DFT results

PET-OMAD-S (machine-learned potential) run on rubidium aluminate [Fd-3m, #227], under biaxial strain of +1.5% in the (110) plane finished: volume = 16.6 Å³ per atom [experiment: unstrained RbAlO2 (Fd-3m): volume 15.47 Å³/atom (diffraction)]
DFT-PBEsol run on ordered Ta0.25Nb0.75P [C2, #5], under biaxial strain of +3% in the (010) plane finished: volume = 16.0 Å³ per atom
rigid-ion Morse (force field) run on Sr2ZrSnO6 [C2/m, #12], under biaxial strain of +1.5% in the (001) plane finished: volume = 14.0 Å³ per atom
DFT-PBEsol run on Li9P2N [R-3m, #166], under biaxial strain of +3% in the (10-10) plane finished: volume = 17.1 Å³ per atom
MACE-MPA-0 (machine-learned potential) run on IrCo2CuAl2 [P-4m2, #115] (remark: not the ground state) finished: volume = 15.5 Å³ per atom
SevenNet-0 (machine-learned potential) run on PbZrS2F2 [P4mm] finished: volume = 17.4 Å³ per atom
PET-OMat-S (machine-learned potential) run on ReRu [P3m1, #156], under biaxial strain of -3% in the (0001) plane finished: volume = 13.8 Å³ per atom
DFT-r2SCAN run on Sc2Y2AlN5 [C2/m, #12] finished: volume = 12.2 Å³ per atom
DFT-PBE run on Y2In3BAs6 [Cm, #8] finished: volume = 26.8 Å³ per atom
SCAN run on ZrHg3 [Pm-3m] finished: volume = 21.1 Å³ per atom [experiment: volume 20.79 Å³/atom (diffraction)]
DFT-PBEsol run on Ti4Al2CN [P-3m1, #164] finished: volume = 13.3 Å³ per atom
r²SCAN+rVV10 run on GeBi2Te4 [R3m, #160], under biaxial strain of +1.5% in the (0001) plane finished: volume = 33.0 Å³ per atom [experiment: unstrained GeBi2Te4 (R-3m): volume 29.61 Å³/atom (diffraction)]
DFT-PBEsol run on cubic cesium triiodogermanate [Pm-3m, #221] finished: volume = 40.5 Å³ per atom [experiment: CsGeI3 (R3m): volume 42.79 Å³/atom (293 K, diffraction)]
r²SCAN+D3(BJ) run on In3Ga3S2Se4 [Cm, #8], ε_[100] = -2%, uniaxial finished: volume = 25.8 Å³ per atom
DFT-PBE run on K2PdF4 [I4/mmm] finished: volume = 17.9 Å³ per atom
CHGNet 0.3.0 (machine-learned potential) run on Sc3NSe3 [P-62m, #189] finished: volume = 20.2 Å³ per atom
PET-OMat-S (machine-learned potential) run on ordered Sn0.25Ge0.75 [P6_3mc, #186], ε_[0001] = -1.5%, uniaxial finished: volume = 26.8 Å³ per atom
DFT-PBEsol run on Ru3Pt2Ni3 [P4mm] finished: volume = 12.7 Å³ per atom
DFT-PBEsol run on KFeZr2O6 [Amm2, #38] (remark: not the ground state) finished: volume = 14.0 Å³ per atom
DFT (LDA) run on 3C-carborundum, ε_[001] = +1.2%, uniaxial finished: volume = 10.2 Å³ per atom [experiment: unstrained SiC (F-43m): volume 10.35 Å³/atom (diffraction)]
DFT (LDA) run on SiGe5 [I-4m2, #119], P = 4.5 GPa finished: volume = 20.3 Å³ per atom
PET-OMat-S (machine-learned potential) run on ordered Hf0.5Ti0.5O2 [P2_12_12, #18], under biaxial strain of -2% in the (001) plane finished: volume = 11.2 Å³ per atom
MACE-MPA-0 (machine-learned potential) run on ordered Hf0.5Zr0.5 [P-6m2, #187], P = 4.5 GPa finished: volume = 22.1 Å³ per atom
DFT (LDA) run on ZrSnS2Se2 [Pm, #6], under biaxial strain of +1.2% in the (100) plane finished: volume = 23.5 Å³ per atom